Simulation summary

tetragonal InAlSb2 (#115), under biaxial strain of +1% in the (110) plane by revTPSS -> calculated smallest direct gap 0.582 eV
cubic MgO (#225), under biaxial strain of +3% in the (111) plane by HSE06@PBE -> calculated smallest direct gap 5.816 eV; vs experimental value: unstrained MgO (Fm-3m): band gap 7.8 eV (direct)
rhombohedral In2GaAlP4 (#160), under 3 GPa pressure by GW (G0W0@PBE) -> calculated smallest direct gap 1.804 eV
tetragonal B2SbAs (#115) by PBE -> calculated smallest direct gap 0.923 eV
tetragonal LaYLu2O6 (#123) by PBEsol (remark: doubtful) -> calculated smallest direct gap 1.094 eV
trigonal W2SeTe3 (#156), -3% [1-100] uniaxial strain by r2SCAN+rVV10 -> calculated smallest direct gap 1.079 eV
InAl2As2Sb (Imm2), +0.8% uniaxial strain along [010] by HSE06 -> calculated smallest direct gap 1.373 eV
A-La2O3, -4.5% biaxial strain in (11-20), no Poisson relaxation by r2SCAN -> calculated smallest direct gap 4.309 eV; vs experimental value: La2O3 (C-form, Ia-3): optical gap 5.6 eV (film, onset of strong absorption, UV absorption edge)
orthorhombic InGaSTe (#31), -3% [100] uniaxial strain by HSE06@PBE (remark: doubtful) -> calculated smallest direct gap 1.906 eV
1T-HfSe2 (#164), uniaxially strained by +1.6% along [11-20], zero transverse strain by GW (G0W0@PBE) -> calculated smallest direct gap 2.048 eV; vs experimental value: unstrained HfSe2 (1T, P-3m1): smallest direct gap 2.02 eV (reflectivity)
Al2ScInN4 (P2/m), +2.4% uniaxial strain along [001], other dimensions held by WC -> calculated smallest direct gap 1.814 eV
rhombohedral Zr2Co2PSb (#160), under 3 GPa pressure by GW (G0W0@PBE) -> calculated smallest direct gap 1.378 eV
tetragonal ScGaN2 (#115) by PBE -> calculated smallest direct gap 2.817 eV
monoclinic Ga6PAs2Sb3 (#6) by HSE06 (remark: doubtful: the step to a band edge, which was taken from another method's bands, may not hold here) -> calculated smallest direct gap 0.497 eV
hexagonal ZnS, -1% [11-20] uniaxial strain by r2SCAN -> calculated smallest direct gap 2.774 eV; vs experimental value: unstrained ZnS (2H, P63mc): band gap 3.91 eV (2 K, gap at Gamma)
2H-MoTe2 (#194), under biaxial strain of +1% in the (0001) plane by GW (G0W0@PBE) -> calculated smallest direct gap 1.221 eV; vs experimental value: unstrained MoTe2 (P63/mmc): smallest direct gap 1.06 eV (spectroscopic ellipsometry)
alpha-Si3N4 (P31c), +2.4% biaxial strain in the (0001) plane by GLLB-SC -> calculated smallest direct gap 6.846 eV; vs experimental value: unstrained Si3N4 (P31c): optical gap 5.6 eV (powder, diffuse reflectance edge)
trigonal In2Ga2SSe3 (#156), +2.4% biaxial strain in (0001), no Poisson relaxation by HSE06@PBE -> calculated smallest direct gap 0.810 eV
monoclinic YIn2N3 (#15), under biaxial strain of -4.5% in the (001) plane by BLYP -> calculated smallest direct gap 1.283 eV
orthorhombic Ga8PAs6Sb (#25), under biaxial strain of -2% in the (001) plane by PBEsol -> calculated smallest direct gap 0.338 eV
alpha-GaPO4 (#152) by PBE+D3 -> calculated smallest direct gap 4.406 eV; vs experimental value: band gap 7.1 eV
monoclinic Ge4SSe2Te (#6) by PBE0@PBE -> calculated smallest direct gap 1.771 eV
monoclinic NaMgBO3 (#15) by HSE06@PBE -> calculated smallest direct gap 5.715 eV
Mg3SbH3 (Pm-3m) by HSE06 -> calculated smallest direct gap 2.334 eV
Sr2ZrSnO6 (Amm2) by RPBE -> calculated smallest direct gap 2.672 eV
tetragonal Zr2GeSiO8 (#82), under biaxial strain of +3% in the (110) plane by HSE06@PBE -> calculated smallest direct gap 5.940 eV
GaAl2N3 (Cm), Cm order with 39% unlike pairs by PBE0@PBE -> calculated smallest direct gap 5.048 eV; vs experimental value: GaAl2N3 (alloy, P63mc): band gap 4.87 eV (film, optical transmittance and reflectance)
monoclinic CaZrTa2O8 (#5), -1.5% biaxial strain in (100), no Poisson relaxation by PBEsol -> calculated smallest direct gap 3.672 eV
trigonal MgGeN2 (#156), +3% [0001] uniaxial strain by GW (G0W0@PBE) -> calculated smallest direct gap 1.274 eV; vs experimental value: MgGeN2 (Pna21): band gap 4.28 eV (film, optical transmittance)
4H-SnS2 by HSEsol -> calculated smallest direct gap 2.154 eV; vs experimental value: SnS2 (CdI2 type, P-3m1): smallest direct gap 2.88 eV (single crystal, forbidden direct transitions, optical absorption)
CdHg2Zn2Te5 (Imm2), +0.75% uniaxial strain along [100] by PBEsol (remark: doubtful: the gap is so narrow that the bands may be crossed or inverted) -> calculated smallest direct gap 0.086 eV
InTe, free-standing 2D crystal, lattice parameters set to InSe values by HSE06 -> calculated smallest direct gap 2.608 eV